First-principles data

Q: What does revPBE give for orthorhombic Ag3Pt (Cmmm)?
A: The cell volume per atom is 17.7 A^3/atom.

In the lab, VTaO5 (Pnma) shows a volume of 16.19 Å³/atom (diffraction).
Q: What does MACE-MPA-0 (machine-learned potential) give for monoclinic VTaO5 (P2/m)?
A: The cell volume per atom is 13.2 A^3/atom.

Task: estimate the PBEsol result for Mg3Zn2CdO6 (Pm) (-2.4% uniaxial strain along [010]).
Answer: cell volume per atom 12.4 A^3/atom

Task: estimate the PET-OMAD-S (machine-learned potential) result for orthorhombic ordered Ba0.5Sr0.5HfO3 (Pmm2) ([001] axis strained uniaxially by +2.4%).
Answer: cell volume per atom 14.2 A^3/atom

Measurements on GaTe (C2/m) find a volume of 29.94 Å³/atom (diffraction).
Q: What does LDA give for cubic GaTe (F-43m)?
A: The cell volume per atom is 32.9 A^3/atom.

Task: estimate the MACE-MPA-0 (machine-learned potential) result for tetragonal Al2CoRu (I41/amd).
Answer: cell volume per atom 12.7 A^3/atom

Q: What does r2SCAN+rVV10 give for hexagonal Ag2BeSiC2 (P-6m2)?
A: The cell volume per atom is 12.7 A^3/atom.

Experimentally, Cu (Fm-3m) has a volume of 11.81 Å³/atom (diffraction).
Q: What does r2SCAN give for Cu (Fm-3m)?
A: The cell volume per atom is 11.4 A^3/atom.